Task: estimate the PET-MAD-S 1.6 (machine-learned potential) result for rhombohedral Al$_{4}$InP$_{2}$As$_{3}$ (R3m, no. 160).
Answer: G$_{H}$ 38.50 GPa, Young's modulus (Voigt–Reuss–Hill average) 97.37 GPa, elastic tensor component C$_{11}$ 126.7 GPa, elastic tensor component C$_{12}$ 43.46 GPa, elastic tensor component C$_{13}$ 34.71 GPa and elastic tensor component C$_{33}$ 141.4 GPa

Q: What does MACE-MPA-0 (machine-learned potential) give for monoclinic K$_{12}$C$_{2}$TeSe (P2/m, no. 10)?
A: The G$_{H}$ is 3.22 GPa, the Young's modulus (Voigt–Reuss–Hill average) is 8.71 GPa, the largest normal-mode wavenumber at the simulation cell's Brillouin-zone center is 262.5 cm-1, the ΔE$_{mix}$ vs. R-3m K$_{6}$CSe and R-3m K$_{6}$CTe is -0.760 meV/atom, the Poisson's ratio ν$_{H}$ in the Hill approximation is 0.353 and the aggregate compressional wave velocity V$_{P}$ is 3.073 km s⁻¹.

Task: estimate the MACE-MPA-0 (machine-learned potential) result for monoclinic BiSbSTe$_{2}$ (Cm, no. 8).
Answer: G$_{H}$ 7.08 GPa, Young's modulus (Voigt–Reuss–Hill average) 16.89 GPa, largest normal-mode wavenumber at the simulation cell's Brillouin-zone center 222.7 cm-1, Poisson's ratio ν$_{H}$ in the Hill approximation 0.194, aggregate compressional wave velocity V$_{P}$ 1.755 km s⁻¹ and polycrystalline transverse sound velocity 1.081 km s⁻¹

Task: estimate the DFT-PBEsol result for tetragonal ZnHgTe$_{2}$ (P-4m2, no. 115).
Answer: G$_{H}$ 17.26 GPa, Young's modulus (Voigt–Reuss–Hill average) 45.93 GPa, elastic tensor component C$_{11}$ 72.65 GPa, elastic tensor component C$_{12}$ 25.01 GPa, elastic tensor component C$_{13}$ 37.76 GPa and elastic tensor component C$_{33}$ 59.78 GPa

Q: What does PET-OMat-S+D3(BJ) (machine-learned potential) give for monoclinic ZnCdCl$_{4}$ (P2/m, no. 10)?
A: The G$_{H}$ is 10.03 GPa and the Young's modulus (Voigt–Reuss–Hill average) is 26.18 GPa.

Task: estimate the PET-OMat-S (machine-learned potential) result for CoNiCu (P3m1).
Answer: G$_{H}$ 75.36 GPa, Young's modulus (Voigt–Reuss–Hill average) 198.0 GPa, elastic tensor component C$_{11}$ 311.6 GPa, elastic tensor component C$_{12}$ 129.1 GPa, elastic tensor component C$_{13}$ 98.58 GPa and elastic tensor component C$_{33}$ 319.4 GPa

Q: What does rigid-ion Morse (force field) give for rhombohedral Sn$_{3}$ZrO$_{8}$ (R-3, no. 148)?
A: The G$_{H}$ is 133.7 GPa, the Young's modulus (Voigt–Reuss–Hill average) is 338.6 GPa, the Poisson's ratio ν$_{H}$ in the Hill approximation is 0.267, the aggregate compressional wave velocity V$_{P}$ is 7.699 km s⁻¹, the polycrystalline transverse sound velocity is 4.342 km s⁻¹ and the elastic Debye temperature θ$_{D}$ is 642.2 K.

Q: What does MACE-MPA-0 (machine-learned potential) give for Sc8AlInN10 (P-1)?
A: The G$_{H}$ is 141.0 GPa, the Young's modulus (Voigt–Reuss–Hill average) is 342.2 GPa, the largest normal-mode wavenumber at the simulation cell's Brillouin-zone center is 627.6 cm-1, the ΔE$_{mix}$ vs. C2/m Sc$_{4}$InN$_{5}$ and C2/m Sc$_{4}$AlN$_{5}$ is 4.738 meV/atom, the Poisson's ratio ν$_{H}$ in the Hill approximation is 0.213 and the aggregate compressional wave velocity V$_{P}$ is 9.066 km s⁻¹.

Task: estimate the Stillinger-Weber (force field) result for triclinic Zn$_{4}$Cd$_{8}$Se$_{3}$S$_{5}$Te$_{4}$ (P1, no. 1).
Answer: G$_{H}$ 30.29 GPa, Young's modulus (Voigt–Reuss–Hill average) 77.71 GPa, largest normal-mode wavenumber at the simulation cell's Brillouin-zone center 403.7 cm-1 and ΔE$_{mix}$ vs. Cm Cd$_{2}$ZnSe$_{2}$Te and Cm Cd$_{2}$ZnS$_{2}$Te 1.946 meV/atom

Q: What does SevenNet-0 (machine-learned potential) give for tetragonal SnMg$_{2}$SiN$_{4}$ (I-4, no. 82)?
A: The G$_{H}$ is 72.70 GPa, the Young's modulus (Voigt–Reuss–Hill average) is 185.8 GPa, the elastic tensor component C$_{11}$ is 200.6 GPa, the elastic tensor component C$_{12}$ is 99.23 GPa, the elastic tensor component C$_{13}$ is 116.3 GPa and the elastic tensor component C$_{33}$ is 188.3 GPa.

Task: estimate the MACE-MPA-0 (machine-learned potential) result for monoclinic NbTaDy$_{2}$O$_{8}$ (P2, no. 3).
Answer: G$_{H}$ 64.36 GPa, Young's modulus (Voigt–Reuss–Hill average) 168.6 GPa, largest normal-mode wavenumber at the simulation cell's Brillouin-zone center 768.2 cm-1, ΔE$_{mix}$ vs. P2/c DyTaO$_{4}$ and P2/c DyNbO$_{4}$ 0.836 meV/atom, Poisson's ratio ν$_{H}$ in the Hill approximation 0.310 and aggregate compressional wave velocity V$_{P}$ 5.410 km s⁻¹

Q: What does PET-OMat-S+D3(BJ) (machine-learned potential) give for trigonal In$_{4}$Ga$_{4}$AsP$_{3}$Sb$_{4}$ (P3m1, no. 156)?
A: The G$_{H}$ is 26.97 GPa, the Young's modulus (Voigt–Reuss–Hill average) is 69.51 GPa, the elastic tensor component C$_{11}$ is 93.73 GPa, the elastic tensor component C$_{12}$ is 40.01 GPa, the elastic tensor component C$_{13}$ is 27.10 GPa and the elastic tensor component C$_{33}$ is 117.2 GPa.

Task: estimate the PET-OMat-S (machine-learned potential) result for tetragonal AgTiHf (I4mm, no. 107).
Answer: G$_{H}$ 43.95 GPa, Young's modulus (Voigt–Reuss–Hill average) 115.7 GPa, elastic tensor component C$_{11}$ 173.9 GPa, elastic tensor component C$_{12}$ 43.03 GPa, elastic tensor component C$_{13}$ 93.34 GPa and elastic tensor component C$_{33}$ 142.1 GPa

Task: estimate the SevenNet-l3i5 (machine-learned potential) result for monoclinic MgSiO$_{3}$ (C2/m, no. 12).
Answer: G$_{H}$ 52.20 GPa and Young's modulus (Voigt–Reuss–Hill average) 140.3 GPa
When MgSiO3 (orthorhombic perovskite (Pbnm), Pnma) is measured, the shear modulus is 175 GPa (300 K, Brillouin light scattering). When MgSiO3 (phase not stated) is measured, the Young's modulus is 90 GPa (ceramic).

Task: estimate the PET-OMAD-S (machine-learned potential) result for monoclinic ZrHfSr$_{2}$N$_{4}$ (C2/m, no. 12).
Answer: G$_{H}$ 117.6 GPa and Young's modulus (Voigt–Reuss–Hill average) 282.8 GPa

Task: estimate the DFT-r2SCAN result for monoclinic GaInPAs (Pm, no. 6).
Answer: G$_{H}$ 39.44 GPa, Young's modulus (Voigt–Reuss–Hill average) 99.61 GPa, ΔE$_{mix}$ vs. Pmn21 In$_{2}$PAs and Pmn21 Ga$_{2}$PAs 17.51 meV/atom, Poisson's ratio ν$_{H}$ in the Hill approximation 0.263, empirically predicted hardness H$_{V}$ 5.955 GPa and aggregate compressional wave velocity V$_{P}$ 4.955 km s⁻¹